Computed values

Calculations on the (001) surface of RuNiGeSi (space group P21) (13.9 Å film) with DFT (PBE) yield a computed energy band gap of 0.00 eV.
With PBE0@PBE, we obtain for the (010) surface of monoclinic ordered In0.5Ga0.5N (space group No. 8) (t_film = 8.4 Å) a computed energy band gap of 2.41 eV. Experimentally, In0.5Ga0.5N (alloy, wurtzite, P63mc) has a band gap of 1.75 eV (film, 295 K, optical absorption).
Calculations on the (001) surface of karrooite (MgTi2O5) (space group Cmcm) (10.0 Å film) with LDA+U yield a computed energy band gap of 2.59 eV. Experimentally, bulk MgTi2O5 (pseudobrookite, Cmcm) has a band gap of 3.4 eV.
Calculations on the (110) surface of zircon-type BTaO4 (t_film = 4.4 Å) with DFT (PBE) yield a computed energy band gap of 3.02 eV.
Calculations on the (010) surface of SnGe2SeTe2 (space group Cm) (8.3 Å film) with HSE06@PBE yield a computed energy band gap of 0.97 eV.
Calculations on rhombohedral CaMgS2 (space group No. 166) with HSE06@PBE yield a computed energy band gap of 3.90 eV.
Calculations on the (010) surface of LuScAlN3 (space group Imm2) (4.5 Å film) with DFT (PBE) yield a computed energy band gap of 1.04 eV.
With HSE06@PBE, we obtain for cubic Ca6N2SbAs (space group No. 225) a computed energy band gap of 1.57 eV.
Calculations on B1 ZnTe with DFT (PBEsol) yield a computed energy band gap of 0.00 eV. In experiments on ZnTe (F-43m), the band gap is 2.3 eV (bulk).
Calculations on a 2D form of monoclinic ordered W0.5Mo0.5O2 (space group No. 8) (3 ML) with HSE06 hybrid DFT yield a computed energy band gap of 1.52 eV.
Calculations on a 2D form of rhombohedral GaS (space group No. 166) (2 ML) with PBE+D3 yield a computed energy band gap of 1.98 eV. Experiment gives GaS (3-layer polytype, R-3m) a band gap of 2.55 eV (film, room-temperature photoluminescence).
With HSE03, we obtain for TiSiC2 (space group R3m) a computed energy band gap of 1.86 eV.